First-principles data

Task: estimate the LDA result for trigonal Al3GaP2As2 (P3m1) (remark: doubtful).
Answer: relative permittivity ε_r (electronic contribution, averaged over directions) 9.869 and n_∞ (orientational average) 3.142

Q: What does PBE give for C (Fd-3m) (+1.5% biaxial strain in the (001) plane)?
A: The relative permittivity ε_r (electronic contribution, averaged over directions) is 5.795, the n_∞ (orientational average) is 2.407 and the double refraction (n_e − n_o) is -0.042.
As measured, unstrained C (Fd-3m) has an electronic permittivity of 5.7. As measured, unstrained C (diamond, Fd-3m) has a refractive index of 2.42 (average index). As measured, unstrained C (graphite, P63/mmc) has a size of the birefringence of 0.5 (single crystal).

Task: estimate the PBE result for KBiTe2 (R-3m) (+0.8% biaxial strain in the (0001) plane) (remark: doubtful).
Answer: relative permittivity ε_r (electronic contribution, averaged over directions) 11.44 and n_∞ (orientational average) 3.383

Task: estimate the PBEsol result for Ga2Al2SbAs3 (P-4m2) (remark: doubtful).
Answer: relative permittivity ε_r (electronic contribution, averaged over directions) 13.60 and n_∞ (orientational average) 3.688

Q: What does PBEsol give for tetragonal Ti2N2O (I4/mmm) (remark: doubtful)?
A: The relative permittivity ε_r (electronic contribution, averaged over directions) is 9.716 and the n_∞ (orientational average) is 3.117.

Task: estimate the PBE+D3(BJ) result for trigonal Sn2S3Se (P3m1) (under 2 GPa) (remark: doubtful).
Answer: relative permittivity ε_r (electronic contribution, averaged over directions) 10.25

Q: What does PBE give for cubic zinc monoxide (ZnO) (F-43m) (remark: doubtful)?
A: The relative permittivity ε_r (electronic contribution, averaged over directions) is 5.954.
In experiments on ZnO (wurtzite, P63mc), the electronic permittivity is 3.75.

Task: estimate the PBE result for orthorhombic InSc3N4 (Pmmm) ([100], [010] shear strain component = +1.5%) (remark: doubtful).
Answer: relative permittivity ε_r (electronic contribution, averaged over directions) 10.47 and n_∞ (orientational average) 3.236

Task: estimate the LDA result for layered hexagonal scandium(III) nitride (remark: doubtful).
Answer: relative permittivity ε_r (electronic contribution, averaged over directions) 8.632 and n_∞ (orientational average) 2.938
In the lab, ScN (Fm-3m) shows an electronic permittivity of 8.3 (film, spectroscopic ellipsometry) and a refractive index of 2.46.

Q: What does PBEsol give for tetragonal Al5P3As2 (I-4m2) ((110) in-plane biaxial strain of -2.25%) (remark: doubtful)?
A: The relative permittivity ε_r (electronic contribution, averaged over directions) is 8.738 and the n_∞ (orientational average) is 2.956.

Task: estimate the PBE result for 2H-gallium monophosphide (remark: doubtful).
Answer: relative permittivity ε_r (electronic contribution, averaged over directions) 10.33 and n_∞ (orientational average) 3.214
Measurements on GaP (F-43m) find a refractive index of 3.31 (typical value). Measurements on GaP (zincblende, F-43m) find an electronic permittivity of 9.036.

Task: estimate the LDA result for cubic barium monoselenide (BaSe) (Fm-3m) (using the BaS cell parameters).
Answer: relative permittivity ε_r (electronic contribution, averaged over directions) 6.247, n_∞ (orientational average) 2.499 and double refraction (n_e − n_o) 0.000
Experiment gives unstrained BaSe (Fm-3m) a refractive index of 2.23 (at 675 nm). Experiment gives unstrained BaSe (rock-salt, Fm-3m) an electronic permittivity of 4.9.

Q: What does PBE give for rhombohedral gallium mononitride (GaN) (R-3m) (remark: doubtful)?
A: The relative permittivity ε_r (electronic contribution, averaged over directions) is 8.551.
When GaN (P63mc) is measured, the electronic permittivity is 5.3.

Task: estimate the PBEsol result for rhombohedral zinc tin trioxide (ZnSnO3) (R32) (remark: doubtful).
Answer: relative permittivity ε_r (electronic contribution, averaged over directions) 4.868 and n_∞ (orientational average) 2.206

Task: estimate the PBEsol result for vacancy-ordered double perovskite rubidium hexabromostannate(IV) (Fm-3m) ((110) in-plane biaxial strain of -1.5%) (remark: doubtful).
Answer: relative permittivity ε_r (electronic contribution, averaged over directions) 3.729 and n_∞ (orientational average) 1.931

Task: estimate the PBE result for tetragonal TaScBa2O6 (P4/mmm) ((110) in-plane biaxial strain of +1%) (remark: doubtful).
Answer: relative permittivity ε_r (electronic contribution, averaged over directions) 5.059 and n_∞ (orientational average) 2.249